## wolframite-type scandium tantalate(010) slab, film thickness 5.7 Å
DFT-PBEsol results
electron affinity: 3.16 eV

## rutile titanium dioxide(001) slab (P4₂/mnm, tetragonal), film thickness 5.9 Å
DFT-r2SCAN results
VBM depth below vacuum: 7.15 eV
measured: ionisation energy = 7.57 eV (single crystal, (001) face, UPS work function plus XPS valence-band edge)

## ordered Hf₀.₇₅Zr₀.₂₅ (Pmm2, orthorhombic), Nb incorporated on the Zr sublattice, x_Nb = 12.5%
DFT-PBEsol results
a-axis lattice constant: 3.157 angstrom
unit-cell edge length b: 5.029 angstrom
lattice constant c: 5.463 angstrom
average distance from the dopant site to its 12 nearest neighbors: 3.098 angstrom
relative variation of the volume per atom: -0.628 %

## ordered Ga₀.₅Al₀.₅ (R3̄m, rhombohedral), Pb incorporated on the Ga sublattice, 1 out of 25
DFT-PBEsol results
a-axis lattice constant: 2.880 angstrom
lattice constant c: 14.46 angstrom
average distance from the dopant site to its 12 nearest neighbors: 3.024 angstrom
relative variation of the volume per atom: 2.003 %

## ordered PbS₀.₅Se₀.₅ (R3̄m, rhombohedral), Cl incorporated on the Se sublattice, 1 out of 7
DFT-PBE results
remark: doubtful
substitutional energy: -0.71 eV

## Co-Ni-Cu-Pd compound CoNiCuPd (Pmm2, orthorhombic)
EAM (force field) results
polycrystalline transverse sound velocity: 2.214 km s⁻¹
Debye temperature from elastic wave velocities: 320.7 K

## gallium bismuthide(100) slab (P4/nmm, tetragonal), film thickness 9.3 Å
DFT-PBEsol results
electron work function: 3.93 eV

## C15 TiCo2 (Fd-3m)
DFT-PBEsol results
a-axis lattice constant: 6.546 angstrom
measured: a = 6.706 Å (TiCo2(c), cubic)

## MgZnTe2 (P3m1), (11-20) surface, 6.7 Å film
r2SCAN+rVV10 results
calculated energy band gap: 2.67 eV

## scandium gallium telluride (Sc₆GaTe₂) (P6̄2m, hexagonal)
DFT-PBEsol results
ΔEf: -0.77 eV per atom

## ordered GeS₀.₅Se₀.₅ (P2₁/m, monoclinic), 2D sheet, 1L
HSE06@PBE results
VBM depth below vacuum: 4.99 eV
measured: GeS0.5Se0.5 (alloy, Pnma): ionisation energy = 5.6 eV (XPS)

## WMoSeTe₃ (Pm, monoclinic)
DFT-PBEsol results
electron band mass: 0.53 m0

## Pt-Hg-Ga-Pb compound PtHg₂GaPb₂ (R3̄m, rhombohedral), Al incorporated on the Ga sublattice, 1 out of 4
DFT-PBE results
DOS near EF (about ±0.4 eV): 0.372 states/eV per atom

## sodium tantalum niobium oxide (Na₂TaNbO₆) (C2, monoclinic)
DFT-PBEsol results
mean separation ⟨d⟩ between sodium and its 4 closest neighbors: 2.327 angstrom

## scandium gallium aluminum oxide (ScGaAl₂O₆) (R3, rhombohedral), neutral antisite Ga on the Sc sublattice, 40 atoms per supercell, pure elements as reference
MACE-MPA-0 (machine-learned potential) results
energy of formation: 3.96 eV

## cadmium pyrovanadate(110) slab (C2/m, monoclinic), film thickness 10.9 Å
DFT-PBEsol results
calculated min. direct gap: 2.714 eV

## nickel monoaluminide, thin film exposing the (110) face, film thickness ~12 Å
WC results
DOS near EF (about ±0.2 eV): 0.490 states/eV per atom

## B₄N₃P(010) slab (Cm, monoclinic), film thickness 6.8 Å
MS2 results
electron affinity: 3.28 eV

## Mo-Ru compound MoRu₃ (P6₃/mmc, hexagonal), (0001) face, film thickness 6.5 Å
DFT-PBEsol results
calculated energy band gap: 0.00 eV

## Hg2SeTe (P3m1), (11-20) surface, 4.4 Å film
DFT-r2SCAN results
remark: doubtful: it includes the strain energy of another functional's geometry
surface energy γ: 0.09 J/m^2

## titanium nickel germanide (TiNiGe₂) (Pmn2₁, orthorhombic), (100) face, film thickness 7.7 Å
DFT-PBEsol results
surface energy γ: 1.31 J/m^2

## yttrium orthoaluminate(112̄0) slab (R3̄c, rhombohedral), film thickness 10.6 Å
DFT-r2SCAN results
surface energy γ: 1.53 J/m^2

## ordered Ga₀.₂Al₀.₈As(010) slab (Cm, monoclinic), film thickness 8.0 Å
PET-OMat-S (machine-learned potential) results
surface energy γ: 0.68 J/m^2

## Al₂In₂PAs₂Sb (Cmmm, orthorhombic)
DFT-PBEsol results
DOS near EF (about ±0.4 eV): 0.429 states/eV per atom

## Cd₃Hg₃SSe₅ (P3m1, trigonal), Br incorporated on the Se sublattice (site 3 of 5), 1 out of 15
DFT-r2SCAN results
a-axis lattice constant: 4.355 angstrom
lattice constant c: 21.33 angstrom
average distance from the dopant site to its 4 nearest neighbors: 2.928 angstrom
relative variation of the volume per atom: 1.648 %

## molybdenum nickel boride(010) slab (Immm, orthorhombic), film thickness 9.0 Å
DFT (LDA) results
electron work function: 5.41 eV

## θ-TaN (P-6m2), (11-20) surface, 10.2 Å film
DFT-PBE results
DOS near EF (about ±0.2 eV): 0.421 states/eV per atom

## zirconium tantalum carbide (ZrTa₄C₅) (C2/m, monoclinic), (100) face, film thickness 9.1 Å
DFT-r2SCAN results
electron work function: 4.48 eV
measured: Ta0.8Zr0.2C (alloy): work function = 4.01 eV (polycrystal, 1800 K, effective work function for A = 120 A/cm2/K2, vacuum hot-pressed, thermionic emission)

## SnSi3Ge4 (Pmm2), neutral Ge vacancy (next to 4 Si), 32-atom cell, from the pure elements
PET-OMAD-S (machine-learned potential) results
energy of formation: 3.07 eV

## Pd-Au compound PdAu (R3̄m, rhombohedral), (112̄0) face, film thickness 8.6 Å
DFT-PBE results
average nearest-neighbor distance: 2.787 angstrom
slab thickness d between the centres of the outermost atoms: 7.115 angstrom
shortest interatomic distance d_min: 2.747 angstrom

## triniobium octachloride (P3̄m1, trigonal), 2D sheet, 3 ML
DFT (LDA) results
DOS near EF (about ±0.2 eV): 0.464 states/eV per atom

## beta-silicon nitride, In incorporated on the Si sublattice, 1 out of 12
mBJ results
net μ_spin per cell: 0.999 μB
largest on-site spin moment: 0.351 μB